Computed values

In₂SiGeO₇ (space group Cm, monoclinic); DFT-PBEsol; average electron effective mass: 0.30 m₀
FeCo₆(112̄0) (space group R3̄m, rhombohedral), d_slab = 3.7 Å; MACE-MPA-0 (machine-learned potential); E_surf: 2.5 J/m2
BaSeO₃ (space group P2₁/m, monoclinic); MACE-MPA-0 (machine-learned potential); enthalpy of formation: -2.1 eV atom⁻¹ [experiment: formation enthalpy = -1041 kJ/mol]
Li2ZrMoO6 (space group R3), V substituting for Mo, 1 in 4; optB88-vdW; calculated largest eigenvalue gap in the neighborhood of the Fermi level: 2.981 eV; calculated E_gap (HOMO-LUMO): 0.000 eV
Cd₈TeS₃Se₄ (space group R3m, rhombohedral); PBE0@PBE; calculated VBM–CBM gap: 2.0 eV
Ga₃NAs₂(112̄0) (space group P3m1, trigonal), d_slab = 5.6 Å; DFT (LDA); average nearest-neighbor distance: 2.159 Å; slab thickness d between the centres of the outermost atoms: 4.532 Å; minimum interatomic distance: 1.855 Å
BiPd (space group P63/mmc), (11-20) surface, 8.5 Å film; PET-MAD-S 1.6 (machine-learned potential); E_surf: 0.8 J/m2
Ge₂BiSbTeSe₄ (space group Cm, monoclinic); DFT-PBE; volume per atom: 30 Å3/atom
rutile VO₂(001), d_slab = 4.2 Å; DFT-PBEsol; average nearest-neighbor distance: 1.800 Å; slab thickness d between the centres of the outermost atoms: 2.708 Å; minimum interatomic distance: 1.792 Å
stannite-type Cu₂HgSiTe₄, gallium substituting for silicon, substitution level 1/4; DFT-r2SCAN; substitutional energy: -0.7 eV
Hf₂Sn₂S₇Se (space group Cm, monoclinic), neutral antisite selenium on the sulfur sublattice (site 1 of 5), relative to the pure elements, supercell of 24 atoms; LAK (remark: doubtful: it includes the strain energy of another functional's geometry); formation energy E_f: 0.6 eV
AlNO4 (space group P21), (100) surface, 11.6 Å film; PBE+D3; valence band maximum below the vacuum level: 7.6 eV